DFT results

At the r2SCAN level, GdTh₂O₅F (space group P3̄m1) shows an E_form of -4.2 eV atom⁻¹.
At the r2SCAN level, Mn₂RuPd (space group Fm3̄m) shows a bulk elastic modulus of 167 GPa.
According to r2SCAN, Rh₃Pd₃In₂Si (space group P6̄2m) has a calculated band-gap energy of 0.0 eV.
According to HSE06, Li₂MnO₂ (space group I2₁2₁2₁) has an E_form of -1.9 eV atom⁻¹.
According to r2SCAN, Na2Li5O2Cl3 (space group I4/mmm) has a volume of 14 Å3/atom.
At the r²SCAN+U level, FeSb₃O₈ (space group Amm2) (remark: the magnetic order is undecided) shows a largest local moment of 3.90 μB, a μ_0M_s of 0.02 T, an abs((N_↑ − N_↓)/(N_↑ + N_↓)) at EF of 60 % and an energy by which FM order is favored over the best competing order of -3 meV per magnetic atom.
At the r²SCAN+rVV10 level, CrB₂O₄F₂ (space group Cm) shows a mass per unit volume of 3.85 g/cc, an energy above the convex hull of competing phases of 160 meV/atom and a cohesive energy (E_coh) of 5.74 eV atom⁻¹.
According to RPBE, CsCl-type LaMg (compare: elements) has a RPBE equilibrium volume of 32.39 Å3/atom and a ΔEf (RPBE) of -0.123 eV atom⁻¹. Experiment gives it a volume of 31.29 Å³/atom (diffraction) and a formation enthalpy of -24.3 kJ/mol (298 K).
According to r2SCAN, spinel cobalt manganite has a largest local moment of 3.28 μB, a μ_0M_s of 0.78 T, an abs((N_↑ − N_↓)/(N_↑ + N_↓)) at EF of 100 % and an energy by which FM order is favored over the best competing order of -111 meV per magnetic atom. As measured, CoMn2O4 (spinel) has a saturation moment per atom of 0.014 μB (4 K).
According to r²SCAN+U fit to orders, Monte Carlo, iron oxyfluoride (space group P2₁/c) (transition: Néel) has a Néel temperature TN from a fit to the energies of magnetic orderings of 606 K. Experimentally, FeOF (rutile, P42/mnm) has a Néel temperature of 315 K (approximate, Mössbauer).
According to r²SCAN+rVV10, RbLuCl₄ (space group Pbcn) has a total magnetic moment per atom of 0.0 μB/atom.
According to r2SCAN, Ta2V3Os2Si (space group Pm) has a volume of 15 Å3/atom.
According to r2SCAN, Cu2FeGeS4 (space group I-42m) has a largest local moment of 3.22 μB, a μ_0M_s of 0.00 T and an energy by which FM order is favored over the best competing order of -11 meV per magnetic atom. As measured, it has an ordered moment of 3.5 μB (for Fe, give or take 0.3, at 4.2 K, by neutron diffraction, on a powder).
At the HSE06 level, SrGd₂Fe₂O₇ (space group P4₂/mnm) shows a mass per unit volume of 6.94 g/cc.
According to r²SCAN+U, NaCoSbO4 (space group Imma) has a total magnetic moment per atom of 0.0 μB/atom.
According to r²SCAN+U, Li₂Fe₃TeO₈ (space group C2/m) has an E_form of -1.7 eV atom⁻¹.
According to r2SCAN, lanthanum indate (space group Cmcm) has a total magnetic moment per atom of 0.0 μB/atom.
At the r2SCAN level, GdAg₃ (space group I4/mmm) shows a shear modulus μ of 17.4 GPa and a Young's modulus E of 49 GPa.
At the r²SCAN+rVV10 level, Ba₃Au₄Se₄F₂ (space group Fmmm) shows a mass per unit volume of 8.13 g/cc, an energy above the convex hull of competing phases of 24 meV/atom and a cohesive energy (E_coh) of 4.40 eV atom⁻¹.
According to r2SCAN, MgSn₂F₆ (space group P2₁/c) has a volume of 19 Å3/atom.
At the HSE06 level, NaCuNb2S4 (space group P2/m) shows a calculated band-gap energy of 0.5 eV.
According to HSE06, Rb₂AgNbS₄ (space group Fddd) has a calculated band-gap energy of 2.7 eV.
According to r2SCAN, Cu₂As (space group P4/nmm) has a total magnetic moment per atom of 0.0 μB/atom.
According to r2SCAN, RbCa₂BrF₄ (space group P4mm) has a r2SCAN electronic dielectric constant of 2.46.